DFT results

tetragonal BaZn4Si3 (space group P4/mmm) by DFT-r2SCAN → volume 18.9 Å³/atom
rhombohedral GeSi6C (space group R3m), +2.4% uniaxial strain along [1-100] by PET-OMat-S (machine-learned potential) → volume 18.6 Å³/atom
rhombohedral Ca2AuN (space group R3m) by DFT-r2SCAN → volume 20.2 Å³/atom [experimental value: Ca2AuN (Cmcm): volume 19.89 Å³/atom (diffraction)]
rhombohedral Hg4Be3Se2Te5 (space group R3m) by DFT-r2SCAN → volume 28.1 Å³/atom
Ba2BeN2 (space group I4/mmm) by DFT-r2SCAN → volume 20.4 Å³/atom
monoclinic As2Se3 (space group P21/c), -2% uniaxial strain along [001] by rVV10 → volume 26.6 Å³/atom [experimental value: unstrained As2Se3 (P21/c): volume 25.93 Å³/atom (diffraction)]
monoclinic CuHg2TlTe4 (space group Cm) by DFT-PBEsol → volume 32.4 Å³/atom
orthorhombic Ag2Se (space group P212121) by PET-OMAD-S (machine-learned potential) → volume 18.9 Å³/atom [experimental value: volume 19.86 Å³/atom (290 K, diffraction)]
MgCd2Te3 (space group Cmc21) by CAM-B3LYP → volume 34.8 Å³/atom
monoclinic Fr2Na3Br2Cl3 (space group Cm) by DFT-PBEsol → volume 32.2 Å³/atom
tetragonal Ca4La2AlInO2 (space group I4/mmm) by DFT-PBEsol → volume 23.2 Å³/atom
KInC2O6 (space group R-3), +1.6% biaxial strain in the (0001) plane by DFT-r2SCAN → volume 13.3 Å³/atom
Hf2V2N3 (space group I4/mmm) by MACE-MPA-0 (machine-learned potential) → volume 11.7 Å³/atom
Sb2Te5 (space group Fdd2) by r2SCAN0 (remark: doubtful: it relaxed to a cell whose proportions differ from the given one's by over 8%) → volume 45.1 Å³/atom
cubic VNi5 (space group F-43m) by r2SCAN+rVV10 → volume 10.9 Å³/atom
cubic Ta3Te (space group Pm-3n) by LAK → volume 19.0 Å³/atom
monoclinic AgBS2 (space group C2/c) by r2SCAN+D3(BJ) (remark: doubtful: it relaxed to a cell whose proportions differ from the given one's by over 8%) → volume 18.4 Å³/atom
tetragonal TaPd (space group P4/nmm) by PET-OMat-S (machine-learned potential) → volume 16.7 Å³/atom
TaTi2SiC4 (space group P3m1), at 4.5 GPa by PET-OMat-S (machine-learned potential) → volume 12.5 Å³/atom
cubic La2ZnGe (space group Fm-3m) by DFT-PBEsol → volume 25.0 Å³/atom
trigonal SnSiGe2 (space group P3m1), +3% biaxial strain in the (0001) plane by PET-OMat-S (machine-learned potential) → volume 27.2 Å³/atom
CoNi2 (space group I4/mmm), +0.5% biaxial strain in the (001) plane by EAM (force field) → volume 11.8 Å³/atom
tetragonal Sr2SnAgN (space group P4/mmm) by DFT-r2SCAN → volume 24.8 Å³/atom
orthorhombic KTlAgTaSe4 (space group I222) by DFT-r2SCAN → volume 27.9 Å³/atom